Calculated properties

According to PET-OMat-S (machine-learned potential), the (010) surface of TiVSi4 (Amm2) (thickness t = 3.5 Å) has a surface energy of 1.95 J m⁻². At the r2SCAN level, BaSrHfZrO6 (P2/m) (remark: doubtful) shows a harmonic average of the effective mass of holes over crystal directions of 1.280 mₑ. According to SevenNet-l3i5 (machine-learned potential), the (11-20) surface of AlGaO3 (R3c) (thickness t = 7.3 Å) has a surface energy of 1.48 J m⁻². At the SevenNet-0 (machine-learned potential) level, the (11-20) surface of CoNiSi4 (R-3m) (thickness t = 3.8 Å) shows a surface energy of 1.07 J m⁻². According to PBE, the (010) surface of Sc5InN6 (C2/m) (thickness t = 9.7 Å) has a valence band maximum below the vacuum level of 3.62 eV. According to SCAN, the (110) surface of chalcopyrite ZnSnAs2 (thickness t = 10.3 Å) has a valence band maximum below the vacuum level of 5.04 eV. According to LDA, delta-MoN (P63mc) has a mean density of states in a window of roughly ±0.4 eV centred on EF of 0.396 states/eV per atom. According to LDA, the (100) surface of SiWO4 (Cmmm) (thickness t = 9.5 Å) has a work function Φ of 5.72 eV. At the AM05 level, the (10-10) surface of hexagonal antiperovskite Ba3NBi (thickness t = 20.2 Å) shows a CBM depth below vacuum of 1.71 eV. At the r2SCAN level, a neutral missing indium atom (next to 3 As and 1 P) in In3P2As (P3m1) (24 atoms per supercell) shows an average outward displacement of the defect's nearest neighbors of -0.242 angstrom and a maximum displacement of a host atom from its unrelaxed position of 0.258 angstrom. According to PBEsol, the (110) surface of CuZnO2 (Pmma) (6.0 Å film) has a mean density of states in a window of roughly ±0.2 eV centred on EF of 0.454 states/eV per atom. At the r2SCAN level, LaSc2GaO6 (R3) shows a harmonic average of the effective mass of holes over crystal directions of 1.821 mₑ. At the PBE level, a neutral missing germanium atom (6-fold site) in SnGe2N4 (Imma) (28 atoms per supercell) (remark: doubtful: the moment doesn't fit the electron count, so bands are partly filled on this k-mesh) shows a net magnetic moment of the simulation cell (spin only) of 0.534 μB and a maximum local spin moment of 0.111 μB. According to PBEsol, the (110) surface of zinc-blende CdTe (F-43m) (11.4 Å film) (remark: doubtful: it includes the strain energy of another functional's geometry) has a surface energy of 0.28 J m⁻². At the r2SCAN level, the (11-20) surface of ThCd2 (P6/mmm) (12.6 Å film) shows a mean nearest-neighbour distance of 3.066 angstrom, a film thickness measured between the outermost atomic centers of 10.48 angstrom and a shortest interatomic distance of 2.845 angstrom. At the PBEsol level, P substituting for Si (site 5 of 7) in Sn2Ge3Si7 (P3m1) (1 in 21) shows a mean density of states in a window of roughly ±0.4 eV centred on EF of 0.171 states/eV per atom. At the PET-OMat-S+D3(BJ) (machine-learned potential) level, a sheet of BiSbSTe2 (R3m) (1 layer) shows a cleavage energy of 0.35 J m⁻². According to EAM (force field), the (0001) surface of Pt2Ni (P-3m1) (19.4 Å film) has a surface energy of 2.46 J m⁻². At the PBEsol level, Cu2AlSn (P-6m2) shows a unit-cell parameter a of 3.932 angstrom and a c-axis length of 4.957 angstrom. At the PBEsol level, the (110) surface of rock-salt SnSe (Fm-3m) (14.9 Å film) shows a calculated electronic band gap of 0.00 eV. As measured, bulk SnSe (orthorhombic Pnma layered) has a band gap of 0.86 eV (300 K, earlier reports). According to PBEsol, zirconium-site hafnium in ZrMoN2 (P3m1) (1 out of 9) (remark: doubtful) has an energy of substitution of 0.06 eV. At the PET-OMAD-S (machine-learned potential) level, BeZnCdTe3 (Cc) shows an aggregate shear-wave velocity VS of 1.957 km s⁻¹ and an elastic-constant Debye temperature TD of 215.1 K. According to optB88-vdW, the (100) surface of HfGeO4 (Cmmm) (6.6 Å film) has a CBM depth below vacuum of 6.81 eV. According to LDA, WMo3N4 (P-3m1) has a mean density of states in a window of roughly ±0.4 eV centred on EF of 0.387 states/eV per atom. According to PBE, the (100) surface of WMo4 (C2/m) (thickness t = 6.5 Å) has a work function Φ of 4.16 eV. At the LDA level, full-Heusler VCo2Sn shows a mean density of states in a window of roughly ±0.2 eV centred on EF of 1.558 states/eV per atom, a mean Fermi velocity ⟨vF⟩ of 1.409 10⁵ m/s, a spin polarization P close to the Fermi level of 7.80 % and a maximum local spin moment of 0.831 μB. According to PBEsol, a neutral Si vacancy (site 1 of 2) in WSiC2 (P3m1) (32-atom cell) has a mean density of states in a window of roughly ±0.4 eV centred on EF of 0.389 states/eV per atom. At the PBEsol level, sulfur-site iodine (4-fold site) in KCu4S3 (P4/mmm) (1 out of 12) shows an energy of substitution of 0.14 eV. According to optB88-vdW, gold-site indium (site 1 of 2) in Au3Cu (P4/mmm) (biaxial ε∥ = +1.5% on (001), doping level 1/24) has a mean density of states in a window of roughly ±0.4 eV centred on EF of 0.299 states/eV per atom. At the PBE level, boron-site nitrogen in Ti3B2Si (P63/mmc) (25% N-doped) shows a unit-cell parameter a of 3.120 angstrom, a c-axis length of 18.10 angstrom, an average bond length at the dopant site (6 nearest neighbors) of 2.148 angstrom and a volumetric strain based on volume per atom of -3.411 %. At the MS2 level, the (010) surface of Ga4PAs3 (Cm) (thickness t = 8.0 Å) shows a CBM depth below vacuum of 4.01 eV. At the PBEsol level, the (100) surface of ferroelectric orthorhombic ZrO2 (thickness t = 8.0 Å) shows a calculated electronic band gap of 3.63 eV. Measurements on ZrO2 (phase not stated) find a band gap of 5.8 eV (gate oxide).